With MACE-MPA-0 (machine-learned potential), we obtain for LaSbTe3 (space group P21/m, No. 11) a volume per atom of 33.8 Å³ per atom. Calculations on Al3P2As (space group P3m1) (+1.6% biaxial strain in the (0001) plane) with DFT-LDA yield a volume per atom of 21.3 Å³ per atom. As measured, unstrained MoN (P63mc) has a volume of 10.01 Å³/atom (diffraction). With DFT (PBE), we obtain for NiAs-type MoN (space group P63/mmc) (+3% biaxial strain in the (0001) plane) a volume per atom of 10.5 Å³ per atom. With DFT (PBEsol), we obtain for ordered Ba0.5Ca0.5ZrO3 (space group I-42m, No. 121) a volume per atom of 13.8 Å³ per atom. With PET-OMat-S (machine-learned potential), we obtain for ordered Ge0.25Si0.75 (space group P21/m, No. 11) (at a pressure of 1.5 GPa) a volume per atom of 20.8 Å³ per atom. With PET-MAD-S 1.6+D3(BJ) (machine-learned potential), we obtain for Bi2Sb4Se2Te7 (space group C2/m) (+1.6% uniaxial strain along [010]) a volume per atom of 32.5 Å³ per atom. Measurements on LiTaO3 (R3c) find a volume of 10.57 Å³/atom (293 K, diffraction). Calculations on LiTaO3 (space group Pm-3m, No. 221) with PW91 yield a volume per atom of 12.3 Å³ per atom. Calculations on TiGe (space group F-43m) with SevenNet-l3i5 (machine-learned potential) yield a volume per atom of 25.8 Å³ per atom. With SevenNet-l3i5+D3(BJ) (machine-learned potential), we obtain for Hf2N2O (space group C2/c) a volume per atom of 12.4 Å³ per atom. Calculations on Li3AuB4C4 (space group P2/m, No. 10) with MACE-MPA-0 (machine-learned potential) yield a volume per atom of 8.6 Å³ per atom. With DFT (PBEsol), we obtain for NbMoCo4 (space group F-43m) (-2.4% biaxial strain in the (001) plane) a volume per atom of 11.6 Å³ per atom. Experimentally, GaP (F-43m) has a volume of 20.24 Å³/atom (diffraction). With GFN1-xTB (tight binding), we obtain for rock-salt GaP (space group Fm-3m) a volume per atom of 18.6 Å³ per atom. Calculations on Mn2NBr (space group R-3m, No. 166) with DFT (PBEsol) (remark: not the ground state) yield a volume per atom of 12.7 Å³ per atom. Calculations on TmFe2In (space group Fm-3m, No. 225) with DFT (PBEsol) yield a volume per atom of 16.3 Å³ per atom. In the lab, Sb2O3 (Fd-3m) at ambient pressure shows a volume of 17.34 Å³/atom (diffraction). With DFT (PBE), we obtain for Sb2O3 (space group P-3m1) (at 3 GPa) a volume per atom of 14.1 Å³ per atom. With GFN1-xTB (tight binding), we obtain for ordered Sn0.2Si0.8C (space group P3m1, No. 156) (+2% [0001] uniaxial strain) a volume per atom of 11.8 Å³ per atom.